With r2SCAN+rVV10, we obtain for the point defect Nb_Al in Heusler Ru2AlTi [Fm-3m] (doped with 12.5% niobium) (remark: doubtful) a DOS within ~0.4 eV of E_F of 0.563 states/eV per atom.
With LDA, we obtain for a neutral Mo vacancy (site 2 of 2) in TaWMo2Se8 [Pmm2] (24-atom cell, from the pure elements) (remark: doubtful: it includes the strain energy of another functional's geometry) an E_form of 5.23 eV.
With PBE+D3(BJ), we obtain for the Cd2AsCl (11-20) surface [R3m] (4.4 Å thick layer) a calculated smallest direct gap of 2.196 eV.
With GGA-PBE, we obtain for a (001) surface slab of gold (~12 Å thick, outermost Au replaced by Nb) an average nearest-neighbor distance of 2.807 angstrom, a height difference Δz between the highest and lowest atoms of 9.551 angstrom and a nearest-neighbor distance between a substituted site and the rest of the film of 2.753 angstrom.
Calculations on AgCa2Ge [Amm2] with PET-OMAD-S (machine-learned potential) yield a G_VRH of 18.31 GPa, a Young's modulus (Voigt–Reuss–Hill average) of 47.42 GPa, a ν_H of 0.295, an aggregate compressional wave velocity V_P of 3.803 km s⁻¹, an isotropic aggregate V_S of 2.051 km s⁻¹ and a Debye temperature (elastic) of 233.5 K.
With PBE0@PBE, we obtain for the ZnHg2Mg2Te5 (010) surface [Cm] (4.5 Å thick layer) an IP of 6.25 eV.
With optB88-vdW, we obtain for WSSe [P-6m2] a calculated largest E_g near the Fermi energy of 0.801 eV and a calculated HOMO-LUMO gap of 0.801 eV. In the lab, WSSe (P3m1) shows an optical gap of 1.89 eV (film, 1 layer, 4 K, reflectance contrast and photoluminescence).
With HSE06@PBE, we obtain for the (110) surface of Zn3SO2 [Cmc21] (15.3 Å film) an electron affinity of 4.43 eV.
Calculations on the point defect Va_Ge⁰ (site 5 of 7) in Ge7C [P-3m1] (48-atom cell, Ge-rich growth conditions) with GGA-PBEsol yield an E_form of 1.31 eV.
With GGA-PBE, we obtain for the point defect Ge_P in gallium phosphide [P3m1] (1/18 substitution) (remark: doubtful) a net spin magnetic moment per cell of 0.211 μB and a max. atomic spin moment m_s of 0.030 μB.
Calculations on the NiFeB (010) surface [Ima2] (7.5 Å thick layer) with r²SCAN (remark: doubtful: it includes the strain energy of another functional's geometry) yield a surface formation energy of 2.89 J/m².
With PET-MAD-S 1.6 (machine-learned potential), we obtain for the AgAuI2 (11-20) surface [R3m] (9.1 Å thick layer) (remark: doubtful: the cells may differ in a second way, such as a distortion that only some of them made, so their differences needn't come from the stated change) a surface formation energy of -0.08 J/m².
Calculations on the Al2Ti (001) surface [I41/amd] (6.0 Å thick layer) with GGA-PBE yield an electron work function of 4.45 eV.
Calculations on the point defect Zn_Ga in GaInTe2 [I4/mcm] (1/8 substitution) with GGA-PBEsol (remark: doubtful) yield an energy of substitution of 0.02 eV.
With PW91, we obtain for GaInBP3 [P3m1] (remark: doubtful: the gap is so narrow that the bands may be inverted) a hole effective mass m_h* harmonically averaged over directions of 0.205 mₑ.
With r²SCAN, we obtain for VMo2S4Se2 [Cm] a DOS within ~0.2 eV of E_F of 0.379 states/eV per atom.
With GGA-PBEsol, we obtain for NiPdCo [P3m1] a formation energy from the elements of 0.08 eV atom⁻¹.
Calculations on the Pb2Ru (100) surface [P42/mnm] (13.5 Å thick layer) with r2SCAN+SOC (remark: doubtful) yield a DOS within ~0.2 eV of E_F of 0.395 states/eV per atom.
With HSE, we obtain for Cd3HgSe4 [Pm] a calculated bandgap energy of 0.69 eV.
Calculations on TaNbN [P31m] with r²SCAN yield a unit cell dimension a of 5.298 angstrom and a lattice parameter c of 4.959 angstrom.
Calculations on the NbTaAs4 (010) surface [Cm] (6.7 Å thick layer) with r²SCAN yield a surface formation energy of 1.68 J/m².
Calculations on Pb8AuLiRh2 [P422] with PET-OMAD-S (machine-learned potential) yield a formation energy from the elements of -0.09 eV atom⁻¹.
Calculations on the NiBaS2 (100) surface [P4/nmm] (10.8 Å thick layer) with GGA-PBEsol yield an electron work function of 3.94 eV.
Calculations on the ScInO3 (100) surface [C2/m] (11.5 Å thick layer) with GGA-PBEsol yield an electron affinity of 4.16 eV.